Compound; Space group; System; Functional; Remark; Result; expt.
tetragonal lithium manganate; -; -; DFT (r2SCAN); -; "crystallographic density Dx 4.35 g/cm3; energy relative to competing phases 18 meV per atom; atomisation energy per atom 4.91 eV atom⁻¹; DOS at EF 0.43 per eV per atom"; LiMn2O4 (spinel, Fd-3m): density 4.28 g/cm³
B2 ScRu; Pm-3m, cubic; -; DFT (PBEsol); -; heat of formation -0.49 eV atom⁻¹; formation enthalpy -89 kJ/mol (give or take 0.023, by direct synthesis calorimetry)
hafnium osmium iridium phosphide Hf2OsIrP2; P-62m, hexagonal; NSP calculation; DFT (r2SCAN); -; heat of formation -1.04 eV atom⁻¹; -
actinium chromium oxide AcCrO3; Pm-3m, cubic; -; r²SCAN+U; -; "largest local moment 2.36 μ_B; saturation magnetic polarisation Js 0.00 T; energy of the lowest non-ferromagnetic order relative to the ferromagnetic state -113 meV per magnetic atom"; -
full-Heusler Fe2TiSi; -; -; DFT (r2SCAN); -; ε_misfit for the best simple lattice match to GaAs(111) without symmetry breaking 0.4 %; -
potassium copper cobalt sulfide KCuCoS2; I-4m2, tetragonal; -; DFT (r2SCAN); the magnetic order is undecided; magnetization M 0.00 μB/atom; -
lithium fluoride; P63/mmc, hexagonal; -; hybrid DFT (HSE06); -; calculated direct band gap 11.51 eV; LiF (Fm-3m): band gap 14.2 eV
lanthanum cobalt bromide La2Co15Br2; P-3, trigonal; -; DFT (PBE); -; calculated bandgap 0.00 eV; -
perovskite potassium cobalt trifluoride; -; -; DFT (r2SCAN); -; "crystallographic density Dx 3.87 g/cm3; energy relative to competing phases -47 meV per atom; atomisation energy per atom 4.26 eV atom⁻¹"; density 3.82 g/cm³ (perovskite)
sodium manganese gallium oxide NaMn2GaO4; I-42m, tetragonal; -; DFT (r2SCAN); -; atomic volume 13.0 Å3/atom; -
Sc2CBr; R3m; -; DFT (r2SCAN); -; atomic volume 17.1 Å3/atom; -
BaSr2SiO5; I4/mcm, tetragonal; -; DFT (r2SCAN); -; atomic volume 14.9 Å3/atom; -
manganese monochloride; Cmcm, orthorhombic; -; r²SCAN+U+rVV10; -; "minimum matching area on ZnO(0001) within 2% lattice mismatch 54 Å²; misfit strain for the best simple lattice match to ZnO(0001) 6.7 %"; -
lithium chloride; F-43m, cubic; partner: Li(001); DFT (r2SCAN); -; "r²SCAN adhesion energy per unit area on lithium (001) 0.17 J m-2; wetting ratio Wad/2γ with Li(001) (r²SCAN) 0.19; γ_int with Li(001) (r2SCAN) 0.56 J m-2"; -
yttrium manganese gallium silicide Y2Mn2GaSi; P4mm, tetragonal; -; DFT (PBE); -; magnetization M 0.00 μB/atom; -
barium chromium sulfide BaCrS2; P4/nmm, tetragonal; -; r²SCANh; -; heat of formation -1.74 eV atom⁻¹; -
Mn-Fe-Co compound Mn2Fe9Co9; P4/mmm, tetragonal; -; DFT (r2SCAN); -; ε_misfit for the best simple lattice match to MgAl2O4(001) without symmetry breaking 0.7 %; -
LaCoO(BO3); Pm, monoclinic; -; DFT (r2SCAN); -; heat of formation -2.56 eV atom⁻¹; -
Mn6Co4Al5; I4/mmm; -; DFT (r2SCAN); -; atomic volume 12.4 Å3/atom; -
manganese titanium chloride MnTi2Cl6; C2/c, monoclinic; -; r²SCAN+U; -; "crystallographic density Dx 2.76 g/cm3; energy relative to competing phases 63 meV per atom"; -
CrMoO3; R-3; -; hybrid DFT (HSE06); -; "largest local moment 2.40 μ_B; saturation magnetic polarisation Js 0.00 T"; -
trirutile LiFe2F6; P42nm, tetragonal; -; r²SCAN+U; -; atomic volume 11.2 Å3/atom; volume 11.34 Å³/atom (diffraction)
strontium manganese iron arsenide Sr2Mn3FeAs4; Cm, monoclinic; -; DFT (r2SCAN); -; calculated bandgap 0.62 eV; -
SrTcO3; Pm-3m; -; DFT (r2SCAN); -; magnetization M 0.00 μB/atom; -
Ba2InO3Br; P4/nmm, tetragonal; -; DFT (r2SCAN); -; heat of formation -2.49 eV atom⁻¹; -
Mn-Co-Be compound MnCo4Be; P4/nmm, tetragonal; -; DFT (r2SCAN); -; "largest local moment 2.80 μ_B; saturation magnetic polarisation Js 1.68 T; magnitude of the spin polarisation of the Fermi-level density of states 35 %; energy of the lowest non-ferromagnetic order relative to the ferromagnetic state 99 meV per magnetic atom"; -
scheelite SrWO4; I41/a; -; hybrid DFT (HSE06); -; calculated bandgap 6.07 eV; -
RaSrB2O5; P4/nbm; -; DFT (r2SCAN); -; misfit strain ε on Ge(001) (optimal simple match with symmetry preserved) 1.4 %; -
manganese chromium chloride MnCr2Cl6; P42/mmc, tetragonal; -; r²SCAN+U; -; heat of formation -1.27 eV atom⁻¹; -
Ba8Sb4H2O; I4/mmm, tetragonal; -; hybrid DFT (HSE06); -; calculated direct band gap 1.14 eV; -
Fe5Co4Rh; P4/mmm; -; DFT (r2SCAN); -; calculated bandgap 0.00 eV; -
BaYMgO2(BO3); P4bm, tetragonal; -; hybrid DFT (HSE06); -; calculated bandgap 5.60 eV; -